Calculated properties

With HSE, we obtain for VSiO3 (R-3) a calculated energy band gap of 4.72 eV. With r²SCAN+U, we obtain for the O4TiV2 (010) surface (Ama2) a specific surface energy of 1.12 J m⁻². With r²SCAN, we obtain for Rh4Sc3Zn5 (P-3m1) a mean atomic volume of 15.2 Å3/atom. Calculations on AlBiPtSe4 (I4/mcm) with r²SCAN+rVV10 yield a formation energy of -0.51 eV atom⁻¹. Calculations on BaHf5Sn3 (P4/mmm) with r²SCAN (remark: the magnetic order is undecided) yield a maximum local magnetic moment of 0.11 μB, a magnetisation μ0M of 0.05 T, a magnitude of the spin polarisation P at the Fermi energy of 12 % and an energy change from FM to the most stable non-FM ordering of 1 meV per magnetic atom. With r²SCAN, we obtain for Ba2As (I-42d) a mean atomic volume of 42.0 Å3/atom. Experiment gives Ba2As (I4/mmm) a volume of 38.07 Å³/atom (diffraction). With r²SCAN, we obtain for Co4MnSi3 (P4/mmm) a maximum local magnetic moment of 3.33 μB, a magnetisation μ0M of 0.95 T, a magnitude of the spin polarisation P at the Fermi energy of 96 % and an energy change from FM to the most stable non-FM ordering of 41 meV per magnetic atom. Calculations on CoBe2Si (I-4m2) with r²SCAN yield a net magnetic moment μ of 0.00 μB per atom. With r²SCAN+rVV10, we obtain for Cu2FPS4Sn (C2) a crystallographic density Dx of 4.19 g/cm³, a decomposition energy ΔEd (compound minus competing phases) of 49 meV/atom and a crystal binding energy relative to isolated atoms of 3.86 eV atom⁻¹. With r²SCAN+rVV10, we obtain for BiMoS3 (P3) a calculated energy band gap of 0.00 eV. Calculations on CaPd6S6Se2Ti (R-3) with r²SCAN yield a shear modulus μ of 23 GPa and a modulus of elasticity of 63 GPa. With r²SCAN+rVV10, we obtain for AlF4SSm (C2/m) a formation energy of -3.63 eV atom⁻¹.